DFT results

AM05 predicts that InPt6Sc in P4/mmm, tetragonal has a density of states within about 0.4 eV of the Fermi level of 0.614 states/eV per atom.
PET-OMat-S (machine-learned potential) predicts that Nb4NiPt3Si8 in I-42m has a volume of 15.2 Å³/atom.
PBEsol predicts that a (100) slab of AsCSc3 in Cmcm, orthorhombic (3.5 Å thin film) has a work function of 2.90 eV.
TM gives the (111) surface of K2GeF6 in Fm-3m (14.2 Å film) (remark: doubtful: it includes the strain energy of another functional's geometry) a surface energy of 0.15 J/m2.
HISS gives a (11-20) slab of AsSc2Se in R-3m, rhombohedral (9.5 Å thin film) a work function of 3.19 eV.
r2SCAN+rVV10 predicts that the Bi(Te) defect (site 4 of 4) in HfSnTe4 in Cmc21, orthorhombic (site fraction 1/24) (remark: doubtful: it includes the strain energy of another functional's geometry) has a substitution energy of 0.94 eV.
HSE06 gives a (100) slab of GeIrY2 in P21/m, monoclinic (10.7 Å thin film) a computed band gap of 0.00 eV.
PBEsol predicts that a slab cut parallel to the (0001) plane of Au3CaZn3 (thickness ≈ 10 Å, indices referred to the ordered cell, Ba substituted for the outermost Ca) has a density of states within about 0.2 eV of the Fermi level of 0.361 states/eV per atom.
r²SCAN predicts that a neutral Ba vacancy in LiBaOH in P4/nmm (32-atom cell) has a mean outward shift of the defect site's first shell of neighbours of 0.206 Å and a largest shift of a host atom of 0.259 Å.
HSE06 predicts that the neutral v(As) defect in AsBaHMg in P4/nmm, tetragonal (supercell size: 32 atoms, reference: pure elements) (remark: doubtful: it includes the strain energy of another functional's geometry) has a formation energy of 3.97 eV.
PBEsol predicts that Ni7Pt5 in C2/m, monoclinic has a formation energy of -0.04 eV/atom.
HSE12 gives the (100) surface of InGaAl2P4 in I-42m (13.9 Å film) an electron affinity of 3.77 eV.
PBEsol gives the neutral Cu(Si) defect in Cu2LuSi2 in I4/mmm, tetragonal (supercell size: 25 atoms, reference: pure elements) a formation energy of 1.15 eV.
PBEsol predicts that RuV7 in Im-3m, cubic has a density of states within about 0.4 eV of the Fermi level of 1.281 states/eV per atom.
rVV10 predicts that the neutral Ta(i) defect in TaTe3 in P21/m, monoclinic (supercell size: 32 atoms, chemical potential limit: Ta-rich) (remark: doubtful) has a formation energy of 1.33 eV.
HSE06+D3(BJ) predicts that a 2D sheet of Pt4S5Te3 in Pm, monoclinic (2 monolayers) (remark: doubtful) has a computed smallest direct gap of 0.538 eV.
r²SCAN predicts that RaCa2As2 in P-3m1 has a volume of 34.3 Å³/atom.
r²SCAN predicts that the Fe(V) defect (8-fold site) in Ag2V3 in I4/mmm, tetragonal (site fraction 1/15) has a lattice constant a of 2.989 Å, a lattice constant c of 16.51 Å, a mean distance from the doped site to its 8 nearest neighbours of 2.459 Å and a change in volume per atom of -0.970 %.
PBEsol predicts that the neutral Ge(Te) defect in Ge5Se5SnTe in P3m1, trigonal (48-atom supercell) has a mean outward shift of the defect site's first shell of neighbours of -0.239 Å and a largest shift of a host atom of 0.302 Å.
HSE06 gives the Sb(Al) defect in theta-Al2Cu (Sb doping level: 3.12%) a density of states within about 0.4 eV of the Fermi level of 0.260 states/eV per atom.
HSE12 gives the Hg(Cu) defect in As4Cu2Sr3Zn2 in P-3m1, trigonal (site fraction 1/6) a density of states within about 0.4 eV of the Fermi level of 0.119 states/eV per atom.
rVV10 gives LaH2I in P-3m1 a shear modulus (Hill average) of 19.59 GPa, a Young's modulus (Hill average) of 49.48 GPa, an elastic constant C11 of 96.39 GPa and an elastic constant C12 of 27.16 GPa.
HSE06 predicts that the C(O) defect (4-fold site) in antiferrodistortive O3SrTi (site fraction 1/24) has a computed widest gap near the Fermi level of 2.288 eV, a computed gap between filled and empty levels of 2.288 eV, a net spin moment of the cell of 2 μB and a largest spin moment on one atom of 1.082 μB. Experiment gives undoped O3SrTi (perovskite, I4/mcm) a band gap of 3.26 eV (single crystal, 3 K, optical absorption).
PET-MAD-S 1.6 (machine-learned potential) predicts that the neutral v(Pd) defect in BPd4Pt2Y2 in I4/mmm, tetragonal (supercell size: 36 atoms, reference: pure elements) has a formation energy of 1.46 eV.
HSE06 predicts that a (110) slab of AlAu2 in Fm-3m, cubic (4.2 Å thin film) has a computed band gap of 0.00 eV. Experiment gives bulk AlAu2 (phase not stated) a band gap of 0 eV (metallic, no gap).
HSE06+D3 predicts that a 2D sheet of BiSbSc2Te6 in Pm, monoclinic (thickness 1 layer) (remark: doubtful) has an electron affinity of 3.36 eV.
r2SCAN+rVV10 gives CoF12Sb2 in P-1, triclinic a computed band gap of 1.98 eV.
SOGGA11 predicts that As substituting for S (site 2 of 3) in Cu3SbS4 in Pmn21 (1 in 16) has a density of states within about 0.4 eV of the Fermi level of 0.339 states/eV per atom.
PBEsol predicts that a (100) slab of layered perovskite F4K2Zn (10.2 Å thin film) has an ionization energy of 5.77 eV.
HSE06 predicts that a (0001) slab of Ge4Ti6Zr in R-3m, rhombohedral (21.1 Å thin film) has a density of states within about 0.2 eV of the Fermi level of 0.708 states/eV per atom.
HSE06 predicts that Ta substituting for Ti (site 1 of 2) in Ti3Pt3GeSi2 in Imm2 (1 in 12) has a computed widest gap near the Fermi level of 1.548 eV and a computed gap between filled and empty levels of 0.000 eV.
HSE06 predicts that a neutral Ag-on-Na antisite in NaAg2PS4 in I-42m (32-atom cell, from the pure elements) (remark: doubtful: it includes the strain energy of another functional's geometry) has a formation energy of 2.30 eV.